HSE12 run on Be2LiNaP2 in No. 164, lattice fixed to that of NaLiBe2As2 finished: theoretical smallest direct gap = 2.958 eV
HSE06+D3(BJ) run on ScHBr2 in No. 194, lattice fixed to that of LuHBr2 finished: theoretical smallest direct gap = 3.555 eV
HSE06 run on Al2SrS4 in No. 66, lattice fixed to that of SrAl2Se4 finished: theoretical smallest direct gap = 4.436 eV
r2SCAN+D3(BJ) run on TlLaO3 in No. 194 finished: theoretical smallest direct gap = 2.051 eV
SCAN run on ScLiC in No. 216, under uniaxial strain of -2% in the [111] direction finished: theoretical smallest direct gap = 1.178 eV
optB86b-vdW run on Cu2MgSnS4 in I-4 finished: theoretical smallest direct gap = 0.360 eV [experiment: Cu2MgSnS4 (I-4): band gap = 1.55 eV (film, optical absorption)]
TASK run on Cs2KInBr4 in P2/m, at 6 GPa finished: theoretical smallest direct gap = 3.807 eV
DD-PBE0 run on Mg4SSe3 in No. 221, under 3 GPa pressure finished: theoretical smallest direct gap = 2.975 eV
sX-LDA run on CdHgSeTe in Pm, -1.6% uniaxial strain along [001] finished: theoretical smallest direct gap = 0.269 eV
rSCAN run on CdAu2I4 in No. 111, lattice fixed to that of Ag2CdI4 finished: theoretical smallest direct gap = 1.208 eV
CAM-B3LYP run on Ga3PAsSb in No. 8, lattice fixed to that of Al3PAsSb finished: theoretical smallest direct gap = 3.459 eV
LDA run on HgBeS2 in No. 8 finished: theoretical smallest direct gap = 1.007 eV
HSE06 run on TaLaBa2O6 in No. 12, (001) plane strained biaxially by -3%, remaining dimensions unchanged finished: theoretical smallest direct gap = 5.312 eV
HSE06 run on HgBaKAs in No. 216 finished: theoretical smallest direct gap = 1.560 eV
r2SCAN run on AlGaInP3 in No. 8 finished: theoretical smallest direct gap = 2.023 eV
HSE06 run on GaBiO4 in Cmmm finished: theoretical smallest direct gap = 0.771 eV
LDA run on orthorhombic perovskite InYO3, (010) in-plane biaxial strain of +0.8% finished: theoretical smallest direct gap = 2.613 eV
PBEsol run on Ta2PbO6 in No. 123, uniaxially strained by +2.25% along [001], zero transverse strain finished: theoretical smallest direct gap = 2.566 eV
HSE06+D3(BJ) run on rhombohedral MoS2, under uniaxial strain of -1.5% in the [11-20] direction finished: theoretical smallest direct gap = 2.276 eV
LAK run on BaMgO2 in P3121 finished: theoretical smallest direct gap = 3.886 eV
PBEsol run on AuScCa2O6 in No. 225 finished: theoretical smallest direct gap = 1.796 eV
LDA run on AsAt3 in No. 148, under 1.5 GPa pressure finished: theoretical smallest direct gap = 1.445 eV
DD-r2SCANH run on AlGaSrS4 in No. 125, lattice fixed to that of BaGaAlS4 finished: theoretical smallest direct gap = 4.972 eV
HSE06 run on Ba2STe in No. 166 finished: theoretical smallest direct gap = 2.624 eV
AM05 run on ZnSe in No. 160 finished: theoretical smallest direct gap = 1.337 eV [experiment: ZnSe (zincblende, F-43m): band gap = 2.7 eV (298 K)]
PBEsol run on TiO2 in No. 87, lattice fixed to that of GeO2 finished: theoretical smallest direct gap = 2.946 eV [experiment: unstrained TiO2 (anatase, I41/amd): smallest direct gap = 3.5 eV]
HSE06+D3 run on BFCl2 in No. 63 finished: theoretical smallest direct gap = 7.084 eV
PBEsol+D3(BJ) run on HgTl2PbBr4 in C2/m, -1.5% biaxial strain in the (010) plane finished: theoretical smallest direct gap = 2.047 eV
DD-r2SCANH run on PtHf2SSe5 in No. 156 finished: theoretical smallest direct gap = 1.780 eV
HSE06 run on ZnMgO2 in No. 123, under uniaxial strain of -1.5% in the [110] direction finished: theoretical smallest direct gap = 4.565 eV [experiment: ZnMgO2 (alloy, P63mc): band gap = 4.5 eV (film)]
HSE06 run on zinc-blende CdSe in No. 216, (111) in-plane biaxial strain of +3% finished: theoretical smallest direct gap = 1.277 eV [experiment: unstrained CdSe (zincblende, F-43m): band gap = 1.7 eV (300 K)]
HSE06 run on AlGaCu2Te4 in No. 82 finished: theoretical smallest direct gap = 1.649 eV [experiment: AlGaCu2Te4 (alloy, I-42d): band gap = 1.42 eV (nanostructure)]